FeAl (Pm-3m)
functional: r2SCANh
volume: 13.1 Å³ per atom
measured: volume 12.32 Å³/atom (diffraction)

alpha-Na2B4O7 (P-1)
functional: HSE06+D3
formation energy: -2.48 eV per atom
measured: formation enthalpy -786.4 kcal/mol (β, triclinic)

chromium aluminum carbide MAX phase
functional: HSE06+D3
elastic constant C33: 313 GPa
elastic constant C44: 123 GPa
elastic constant C66: 122 GPa

niobium triselenide (#11)
functional: vdW-DF2
volume: 24.8 Å³ per atom
measured: volume 21.39 Å³/atom (diffraction)

gamma-CuBr (F-43m), on the r2SCAN structure
functional: DD-r2SCANH with spin-orbit coupling
calculated band gap: 2.63 eV
measured: band gap 2.91 eV (γ, 298 K, direct)

Cr2SiO4 (Fddd)
functional: RPBE
spin moment of Cr: 2.77 μB

pyrite iron disulfide
functional: vdW-DF-cx
spin moment of Fe: 0.00 μB

CaFe2O4-type strontium indate
functional: optB88-vdW
volume: 13.6 Å³ per atom
measured: volume 13.10 Å³/atom (diffraction)

Fe2As (P4/nmm)
functional: LAK
volume: 14.9 Å³ per atom
measured: volume 13.10 Å³/atom (diffraction)

ytterbium telluride (#225)
functional: r²SCAN
volume: 30.9 Å³ per atom
measured: volume 32.31 Å³/atom (diffraction)

Hf5Sn3 (#193)
functional: PET-MAD (a learned potential that was trained on r2SCAN), at its own relaxed structure and not DFT's
volume: 21.8 Å³ per atom
measured: volume 22.19 Å³/atom (diffraction)

rock-salt NbC (Fm-3m)
functional: HSE06
volume: 11.0 Å³ per atom
measured: volume 11.16 Å³/atom (diffraction)